## iron phosphorus trisulfide in C2/m, -2.4% biaxial strain in the (001) plane
LDA results
remark: not the ground state
net magnetic moment μ: 0.00 Bohr magnetons per atom

## cesium titanium trichloride in P63/mmc, -1.5% biaxial strain in the (0001) plane
RPBE results
remark: doubtful
net magnetic moment μ: 0.24 Bohr magnetons per atom

## Co2FeMg in P4/mmm
PBE results
net magnetic moment μ: 1.23 Bohr magnetons per atom

## KFe2BiAs in I4mm, +2.25% biaxial strain in the (100) plane, other dimensions held
PBEsol results
net magnetic moment μ: 0.72 Bohr magnetons per atom

## manganese chromite in I41md
r2SCAN results
net magnetic moment μ: 0.00 Bohr magnetons per atom
experiment: MnCr2O4 (spinel, Fd-3m): saturation moment per atom 0.166 μB (0 K)

## Mn2ZnS3 in Immm
HSEsol results
remark: not the ground state
net magnetic moment μ: 1.67 Bohr magnetons per atom

## HfVS2Se2, sheet
WC results
net magnetic moment μ: 0.18 Bohr magnetons per atom

## cubic perovskite SRO
r2SCAN results
net magnetic moment μ: 0.41 Bohr magnetons per atom
experiment: SrRuO3 (GdFeO3-type orthorhombic perovskite, Pnma): saturation moment per atom 0.32 μB (approximate)

## Ca3Fe2O6 in I4/mmm, on the lattice of Sr3Fe2O6
LDA results
remark: doubtful
net magnetic moment μ: 0.64 Bohr magnetons per atom

## KMnO2 in I-42d
PBE results
net magnetic moment μ: 0.00 Bohr magnetons per atom

## Ba2CaNi3O6 in Fmmm
r2SCAN results
net magnetic moment μ: 0.28 Bohr magnetons per atom

## VNbO4 in Cmmm, +3% biaxial strain in the (001) plane
PBEsol results
net magnetic moment μ: 0.29 Bohr magnetons per atom

## zeta-dimanganese nitride in Pbcn, +1.2% uniaxial strain along [001]
PBEsol results
net magnetic moment μ: 1.36 Bohr magnetons per atom

## TiMo2CrB4 in Amm2, +2% biaxial strain in the (100) plane
PBEsol results
net magnetic moment μ: 0.05 Bohr magnetons per atom

## ErZnPb in F-43m, -1.5% biaxial strain in the (001) plane
PBEsol results
remark: not the ground state
net magnetic moment μ: 0.77 Bohr magnetons per atom

## LaFePtGe2 in I-4m2
PBE results
net magnetic moment μ: 0.48 Bohr magnetons per atom

## rutile nickel fluoride, +2.4% biaxial strain in the (001) plane, other dimensions held
PBEsol results
net magnetic moment μ: 0.00 Bohr magnetons per atom

## BaSrIrO4 in I4mm
LAK results
remark: doubtful
net magnetic moment μ: 0.15 Bohr magnetons per atom

## V2Te3 in R-3
r2SCAN results
net magnetic moment μ: 0.82 Bohr magnetons per atom

## antiperovskite Co3GaN
RPBE results
net magnetic moment μ: 0.59 Bohr magnetons per atom

## Ti3In2MnO9 in C2/m
r2SCAN results
net magnetic moment μ: 0.33 Bohr magnetons per atom

## CeY in R-3m
r2SCAN results
net magnetic moment μ: 0.66 Bohr magnetons per atom

## Zr2VN3 in P-3m1, on the lattice of Zr2NbN3
MS2 results
net magnetic moment μ: 0.34 Bohr magnetons per atom

## MoCo in R-3m
PBEsol results
net magnetic moment μ: 0.00 Bohr magnetons per atom

## Cs3Mn2F9 in P63/mmc
r2SCAN results
net magnetic moment μ: 0.57 Bohr magnetons per atom

## MnZn3 in P63/mmc, +2% uniaxial strain along [1-100], other dimensions held
PBEsol results
net magnetic moment μ: 0.75 Bohr magnetons per atom

## NiFe in P4/nmm, -1% biaxial strain in the (110) plane
r2SCAN results
net magnetic moment μ: 1.70 Bohr magnetons per atom
experiment: unstrained NiFe (alloy, Fm-3m): saturation moment per atom 1.64 μB (magnetic induction)

## CoPtAl2 in P4/mmm, -1% biaxial strain in the (001) plane
optB86b-vdW results
net magnetic moment μ: 0.20 Bohr magnetons per atom

## H2NiO2 in P-3m1, at 2 GPa
rSCAN results
net magnetic moment μ: 0.40 Bohr magnetons per atom

## Ni in Fm-3m
PBE results
net magnetic moment μ: 0.67 Bohr magnetons per atom
experiment: saturation moment per atom 0.6 μB (bulk value)

## FeCoPd in Pmm2, on the lattice of FeCoNi
PBE results
net magnetic moment μ: 1.51 Bohr magnetons per atom

## manganese sulfide in P63/mmc
PBE results
remark: not the ground state
net magnetic moment μ: 2.10 Bohr magnetons per atom